With LAK, we obtain for WGeSi (space group C2/m, no. 12) (remark: doubtful: it includes the strain energy of another functional's geometry) an E_form of 0.02 eV atom⁻¹.

With LDA, we obtain for NbZrO4 (space group P21, no. 4) an E_form of -3.40 eV atom⁻¹.

With PBEsol, we obtain for CoTiSi4 (space group Amm2, no. 38) an E_form of -0.39 eV atom⁻¹.

With PBE+U, we obtain for Cr3CoCaO8 (space group R-3m, no. 166) an E_form of -2.12 eV atom⁻¹.

With PBE, we obtain for NiFe3Si (space group P213, no. 198) an E_form of -0.26 eV atom⁻¹.

With PBEsol, we obtain for Sn2PbBaO6 (space group I4mm, no. 107) an E_form of -1.88 eV atom⁻¹.

With PBE, we obtain for K3Cl2Br (space group P-6m2, no. 187) an E_form of -1.91 eV atom⁻¹.

With PBE, we obtain for WZrC2 (space group Pmm2, no. 25) an E_form of -0.06 eV atom⁻¹.

In the lab, TiHfO4 (orthorhombic alpha-PbO2 type, disordered, Pbcn) shows a formation enthalpy of -3.513 eV/atom (powder, 298 K, oxide-melt solution calorimetry with tabulated oxide enthalpies). Calculations on TiHfO4 (space group R-3m, no. 166) with SevenNet-0 (machine-learned potential) yield an E_form of -3.18 eV atom⁻¹.

Calculations on PdGe2 (space group I4/mcm, no. 140) with PBE (remark: doubtful: it includes the strain energy of another functional's geometry) yield an E_form of -0.16 eV atom⁻¹.

With LAK, we obtain for HgPbTe2 (space group R-3m, no. 166) (remark: doubtful: it includes the strain energy of another functional's geometry) an E_form of -0.08 eV atom⁻¹.

With PBEsol, we obtain for RuZrCa2O6 (space group Fm-3m, no. 225) an E_form of -2.53 eV atom⁻¹.

With PBE, we obtain for Ni2Co2GeSi3 (space group Pm, no. 6) an E_form of -0.45 eV atom⁻¹.

Measurements on WC (α, P-6m2) find a formation enthalpy of -9.67 kcal/mol (298.15 K). Calculations on WC (space group Cmcm, no. 63) with PET-OMat-S (machine-learned potential) yield an E_form of 0.35 eV atom⁻¹.

With r2SCAN+D3(BJ), we obtain for TaMoS2Se2 (space group P-6m2) an E_form of -1.02 eV atom⁻¹.

Calculations on Cr2VO6 (space group P-421m, no. 113) with PBE (remark: doubtful: it includes the strain energy of another functional's geometry) yield an E_form of -2.15 eV atom⁻¹.